Calculated properties

| Compound | Space group | Case | measured | Functional | Remark | Result |
|---|---|---|---|---|---|---|
| SnZrBa₂O₆ | P4/mmm | at 8 gigapascals | - | r²SCAN | - | volume 13.8 Å³/atom |
| Si₃N₄ (silicon nitride) | Fd3̄m | in the Ge₃N₄ lattice | unstrained Si3N4 (cubic spinel, Fd-3m): band gap 4.8 eV (powder, soft X-ray absorption and emission spectroscopy) | HSE06@PBE | - | calculated minimum direct energy gap 3.875 eV |
| spinel sodium tungstate | - | +2.4% equibiaxial strain in (001) | - | WC | - | calculated band gap Eg 4.68 eV |
| GaIn₃Cu₄O₈ | P2/m | - | - | r²SCAN | - | calculated minimum direct energy gap 0.776 eV |
| WFeS₃Se | P3m1 | at 1 gigapascals | - | rev-vdW-DF2 | - | volume 17.2 Å³/atom |
| Ga₃InSe₃S | P3m1 | +2% equibiaxial strain in (0001) | - | LDA | doubtful: the gap is so narrow that the bands may be inverted | average electron effective mass 0.10 m_e |
| Ta₅HfC₆ | P3̄m1 | - | - | revTPSS | - | volume 11.2 Å³/atom |
| PdCa₂O₂Cl₂ | I4/mmm | in the Ca₂CuO₂Cl₂ lattice | - | MS2 | doubtful | density of states N(E) averaged over approximately EF ± 0.2 eV 0.080 states/eV per atom |
| ScBi2MnO6 | R3 | - | - | PBE | - | theoretical density 7.625 g/cm3; nearest-neighbor distance averaged over all atoms 2.096 Å; length of lattice vector a 5.691 Å; length of lattice vector c 14.30 Å; ⟨dNN⟩ (Mn site, 6-fold coordination) 2.048 Å |
| K3P | P63/mmc | - | - | TPSS | - | average electron effective mass 0.12 m_e |
| Al₄Sb₃Bi | P4̄m2 | - | - | PBE+D4 | - | volume 30.0 Å³/atom |
| FeMn₃La₄Si₄ | Pmm2 | (001)-plane biaxial strain: +3%, cell clamped out of plane | - | PBEsol | - | density of states N(E) averaged over approximately EF ± 0.4 eV 0.959 states/eV per atom; spin polarization near the Fermi level -36.84 %; maximum site-projected spin moment 1.774 μB; energy difference ΔE with respect to the unstrained lattice 17.93 meV atom⁻¹; avg. in-plane stress (+ = tension) 4.630 GPa |
| cuprite (cuprous oxide) | - | (001)-plane biaxial strain: +2.4%, cell clamped out of plane | - | RPBE | - | wavenumber of the lowest-lying optical phonon at the Brillouin zone centre (negative if imaginary) 64.40 1/cm |
| Cd4Zn2S5Te | P3m1 | - | - | PBE | doubtful: the gap is so narrow that the bands may be inverted | average electron effective mass 0.10 m_e |
| Zr₃HfO₈ | P4̄m2 | -0.8% equibiaxial strain in (110) | - | SevenNet-0 (machine-learned potential) | - | volume 11.5 Å³/atom |
| ErNbO₄ (erbium niobate) | I4̄m2 | -2% equibiaxial strain in (001) | - | SevenNet-l3i5 (machine-learned potential) | - | energy difference ΔE with respect to the unstrained lattice 9.055 meV atom⁻¹; avg. in-plane stress (+ = tension) -4.817 GPa |
| rock salt lanthanum monoxide | - | - | - | PBEsol | - | compression modulus 141 GPa |
| Al2PAs | P3m1 | +2.4% shear strain between [1-100] and [0001] | - | PBEsol | without LO-TO splitting | highest phonon wavenumber at q = 0 (without LO–TO splitting) 412 1/cm |
| TiCdH₃F₃ | Pmmm | -2.4% strain applied along the [010] axis | - | PBEsol | - | density of states N(E) averaged over approximately EF ± 0.2 eV 0.116 states/eV per atom; spin polarization near the Fermi level 54.65 %; maximum site-projected spin moment 0.330 μB; energy difference ΔE with respect to the unstrained lattice 6.864 meV atom⁻¹; applied uniaxial stress (σ > 0 for tension) -5.699 GPa |
| PtV₆Si | Pm3̄ | -1.5% equibiaxial strain in (001) | - | PBE | - | wavenumber of the lowest-lying optical phonon at the Brillouin zone centre (negative if imaginary) 85.10 1/cm |
| hexagonal sodium bismuthide | P6₃/mmc | - | formation enthalpy -45.5 kcal/mol (hexagonal, 298 K) | r²SCAN | - | ΔEf -0.40 eV/atom |
| ZrTiH2 | Pmmm | +2% uniaxial strain along [010] | - | PBEsol | - | volume 11.3 Å³/atom |
| Sc2TiSiO7 | Cm | -2.4% biaxial strain in the (001) plane | - | PET-MAD-S 1.6 (machine-learned potential) | - | energy difference ΔE with respect to the unstrained lattice 10.72 meV atom⁻¹; avg. in-plane stress (+ = tension) -6.012 GPa |
| Cr₄CaCoO₈ | F4̄3m | - | - | rigid-ion Morse (force field) | not the ground state | volume 11.4 Å³/atom |